Computed values

rVV10 gives C2H6Br2SSe (P21/c) (at 1 GPa) a mean atomic volume of 14.1 A^3/atom. In the lab, C2H6Br2SSe (P21/c) at ambient pressure shows a volume of 14.88 Å³/atom (100 K, diffraction).
PBEsol+SOC gives manganese mononitride (MnN) (I4/mmm, tetragonal) a N(E) within ~0.4 eV of EF of 0.548 states/eV per atom, a maximum atom-resolved spin moment of 2.897 Bohr magnetons and a magnitude of the largest atomic orbital magnetic moment of 0.004 Bohr magnetons. When MnN (θ, tetragonally distorted rocksalt, I4/mmm) is measured, the ordered moment is 3.3 μB (for Mn, 298 K, neutron powder diffraction).
DFT-LDA gives AgCo15Sn4 (P4/mmm, tetragonal) (remark: doubtful: it includes the strain energy of another functional's geometry) a formation energy of 0.21 eV/atom.
DFT (PBEsol) predicts that AuPd5 (C2/m, monoclinic) has a mean atomic volume of 14.9 A^3/atom.
DFT (PBEsol) predicts that Co7Mo2Nb4 (R3m, rhombohedral) (+1.2% (0001) biaxial strain) has a N(E) within ~0.4 eV of EF of 1.242 states/eV per atom, a degree of spin polarisation around EF of -5.56 %, a maximum atom-resolved spin moment of 1.001 Bohr magnetons, a strain energy of 4.911 meV per atom and a mean in-plane stress σ∥ (positive = tensile) of 5.337 GPa.
revTPSS gives CuIn6Sb2 (P-62m, hexagonal) (remark: doubtful) a N(E) within ~0.2 eV of EF of 0.462 states/eV per atom.
r2SCAN meta-GGA predicts that FeNbO6Pb2 (Fm-3m, cubic) (fixed Pb2AlNbO6 cell) has a maximum atom-resolved spin moment of 4.113 Bohr magnetons. In experiments on unstrained PbFe0.5Nb0.5O3 (alloy, rhombohedral perovskite, R3), the ordered moment is 0.8 μB (polycrystal, for Fe, 77 K, neutron diffraction).
r2SCAN meta-GGA gives Sc4C3 (I-43d) (+0.5% biaxial strain in the (001) plane) a mean atomic volume of 13.5 A^3/atom.
MACE-MPA-0 (machine-learned potential) gives Al5Ni2Zr (I4/mmm, tetragonal) a formation energy of -0.59 eV/atom.
r2SCAN+SOC gives RuSiZr (P2_1/m, monoclinic) a N(E) within ~0.4 eV of EF of 0.554 states/eV per atom.
rev-vdW-DF2 gives Br2PdS6 (P-1, triclinic) (uniaxial [001] strain of +1%) a reciprocal of the direction-averaged inverse hole effective mass of 1.253 m_0, a strain energy of 0.093 meV per atom and a σ (uniaxial, tension positive) of 0.166 GPa.
HSE06 hybrid DFT gives Gd4BiSbS4 (P4/mmm) a calculated VBM–CBM gap of 0.00 eV.
GLLB-SC predicts that carbon dioxide (CO2) (P4_2/mnm, tetragonal) (pressurized to 2 GPa) has a calculated VBM–CBM gap of 10.93 eV.
DFT (PBEsol) gives Ag5Cu (Cmmm, orthorhombic) (+3% (001) biaxial strain) a mean atomic volume of 16.0 A^3/atom.
r2SCAN meta-GGA gives In4AlP4As (R3m) a calculated Eg (direct) of 0.966 eV.
rev-vdW-DF2 gives sulfur (S) (Pnnm, orthorhombic) (+0.8% (010) biaxial strain) a mean atomic volume of 25.6 A^3/atom. When unstrained S (Pnnm) is measured, the volume is 26.05 Å³/atom (diffraction).
BEEF-vdW predicts that Rb2SbSeCl5 (I4mm) has a calculated VBM–CBM gap of 0.00 eV.
DFT (PBEsol) predicts that CoNiPd2 (P-6m2) has an elastic constant C33 of 354.1 GPa, an elastic constant C44 of 62.87 GPa, a maximum atom-resolved spin moment of 1.953 Bohr magnetons, a Poisson's ratio from the Hill-averaged bulk and shear moduli of 0.337, a longitudinal wave velocity of the polycrystalline aggregate of 5.404 km s⁻¹ and a vt (polycrystal) of 2.679 km s⁻¹.
DFT (PBEsol) predicts that O3SbSc (R3m, rhombohedral) has a longitudinal wave velocity of the polycrystalline aggregate of 5.192 km s⁻¹, a vt (polycrystal) of 2.647 km s⁻¹ and a Debye temperature ΘD from the average sound velocity of 361.7 K.
MACE-MPA-0 (machine-learned potential) predicts that Ga4LuNi2Sc (Amm2, orthorhombic) has a mean atomic volume of 16.1 A^3/atom.
HSE06 hybrid DFT gives iridium tetrafluoride (IrF4) (Fdd2, orthorhombic) (pressurized to 2.5 GPa) a calculated VBM–CBM gap of 1.73 eV.
r2SCAN meta-GGA predicts that ordered LaP0.8Sb0.2 (R-3m, rhombohedral) has a mass per unit volume of 5.343 g cm⁻³, an average distance from each atom to its closest neighbor of 3.056 Å, a lattice parameter a of 4.342 Å, a lattice constant c of 53.69 Å and a mean bond length between the La site and its 6 nearest neighbours of 3.082 Å.
evGW0@r2SCAN gives Pb5CdS3Te3 (P3m1) a calculated Eg (direct) of 0.726 eV and a median photon energy of the optical transitions of 2.849 eV.
OFR2 gives GaIr2Mn (P4/mmm, tetragonal) (UUD spin structure) a N(E) within ~0.4 eV of EF of 0.455 states/eV per atom, a degree of spin polarisation around EF of 26.42 %, a maximum atom-resolved spin moment of 3.552 Bohr magnetons and an energy relative to the ferromagnetically initialized state of 21.45 meV per Mn atom.
r2SCAN meta-GGA gives Ba3O2P2Se6 (P-3m1, trigonal) (fixed Ba3P2O2S6 cell) a CBM effective mass of 0.35 m_0.
vdW-DF2 predicts that FeMn3Pd4 (P2/m, monoclinic) (+1% (001) biaxial strain) has a net spin moment of 1.96 μ_B/atom.
HSEsol predicts that Sb4Sc5Se (I4/m, tetragonal) (fixed Sc5Sb4Te cell) has a calculated VBM–CBM gap of 0.00 eV.
HSE06 hybrid DFT predicts that Bi4Pt4Ti3 (I-42m, tetragonal) (+1% (100) biaxial strain) has a lattice constant c of 12.47 Å, a mass per unit volume of 11.72 g cm⁻³, an average distance from each atom to its closest neighbor of 2.669 Å, a minimum distance from Pt to its nearest neighbors of 2.603 Å, a longest center-to-vertex distance in the Pt coordination polyhedron of 2.782 Å and a strain perpendicular to the (100) plane of -1.205 %.
GFN1-xTB (tight binding) gives CGe5Si4 (Imm2, orthorhombic) a N(E) within ~0.2 eV of EF of 0.054 states/eV per atom.
r2SCAN meta-GGA predicts that Co3Fe2Pd2 (R3m, rhombohedral) has a mean atomic volume of 12.5 A^3/atom.
r2SCAN meta-GGA gives AlGeHSr (P3m1, trigonal) (-1% (10-10) biaxial strain) a lowest zone-center optical phonon frequency (negative if imaginary) of 124.4 cm-1.
vdW-DF-C09 predicts that Nb3Co2Rh (Cm) (at 12 GPa) has a N(E) within ~0.4 eV of EF of 1.027 states/eV per atom.